DFT results

D022 VPt3 [I4/mmm] by HISS => magnetization M 0.31 μ_B/atom; vs experiment: saturation moment per atom 0.025 μB (4.2 K, high-field magnetization to 150 kOe)
TiAgCuAl [F-43m] by MS1 => E_form -0.25 eV atom⁻¹
Mg4Zn3Se5Te2 [R3m] by SevenNet-l3i5 (machine-learned potential) => E_form -0.76 eV atom⁻¹
CoPtGeSi [Pmc21], [001], [100] shear strain component = +3.6% by DFT (r2SCAN) => density of states N(E) averaged over approximately E_F ± 0.2 eV 0.201 states/eV per atom, strain energy per atom 5.951 meV per atom, stress in shear 3.845 GPa
HgZnSSe [Cm] by hybrid DFT (HSE06) => calculated lowest direct bandgap 1.151 eV
Ni3Pb [Pm-3m] by MACE-MPA-0 (machine-learned potential) => cell volume per atom 13.8 Å3/atom
IrCu3 [C2/m], on the lattice of IrNi3 by DFT (r2SCAN) => mean nearest-neighbour (NN) spacing 2.512 Å, avg. NN distance at the Cu site (12 neighbors) 2.545 Å
2H-ZnSe by SOGGA11 => average electron effective mass 0.14 mₑ; vs experiment: ZnSe (F-43m): electron mass 0.1451 m_e (polaron mass, cyclotron resonance)
MoIr5 [Cmmm] by DFT (r2SCAN) => E_form -0.22 eV atom⁻¹
Ca4NiSe6 [R-3c] by hybrid DFT (HSE06) => calculated lowest direct bandgap 0.549 eV
SiCl2F3At [Cmce], pressurized to 0.5 GPa by r²SCAN+D3(BJ) => a 6.399 Å, unit-cell parameter b 8.371 Å, c-axis lattice parameter 23.29 Å, density 3.897 g/cm3, mean nearest-neighbour (NN) spacing 1.994 Å, avg. NN distance at the At site (3 neighbors) 2.580 Å
LiSe [Cmce] by DFT (r2SCAN) => cell volume per atom 19.5 Å3/atom
Ca3ScNSb2 [Immm] by MS1 => cell volume per atom 24.8 Å3/atom
MnMoFe2As4 [Pm] by PET-OMat-S (machine-learned potential) => E_form -0.20 eV atom⁻¹
BaSr2Hg4 [Immm], -4.5% equibiaxial strain in (001), other strain components zero by DFT (r2SCAN) => density of states N(E) averaged over approximately E_F ± 0.2 eV 0.696 states/eV per atom, strain energy per atom 30.25 meV per atom, mean in-plane stress (negative in compression) -3.605 GPa
SrPt3B [P4mm] by AM05 => cell volume per atom 16.1 Å3/atom
RuNi5 [Amm2], +3.6% equibiaxial strain in (010), other strain components zero by PBEsol+DMFT => max. long-lived d moment (PM state) 0.415 μ_B, largest instantaneous d-shell magnetic moment 1.590 μ_B, quasiparticle mass renormalisation 2.123
HgMg3S3Te [P3m1] by PET-MAD-S 1.6+D3(BJ) (machine-learned potential) => minimum optical phonon frequency ω_min at the Γ point (imaginary modes negative) 30.17 cm^-1
C2H12N12O4 [C2/c], pressurized to 3 GPa by r²SCAN+D4 (remark: doubtful) => hole effective mass (harmonic mean over directions) 9.009 mₑ
Mg3Pd2Zn [Cmmm] by DFT-PBEsol => cell volume per atom 16.0 Å3/atom
HfO2 [Pbcn], -1.5% uniaxial deformation along [001] by hybrid DFT (HSE06) => cell volume per atom 12.0 Å3/atom; vs experiment: unstrained HfO2 (P21/c): volume 11.53 Å³/atom (diffraction)
InGa3As2Bi2 [Pmm2], at the lattice parameters of InGa3As2Sb2 by SCAN => density of states N(E) averaged over approximately E_F ± 0.2 eV 0.040 states/eV per atom
β-Mn2V2O7 [C2/m] by MN15 => maximum local spin moment 4.564 μ_B; vs experiment: Mn2V2O7 (alpha, triclinic, P-1): ordered moment 5.19 μB (single crystal, for Mn, 4 K, single-crystal neutron diffraction refinement)
V3Re4Si [Pmmm] by DFT (r2SCAN) => E_form -0.40 eV atom⁻¹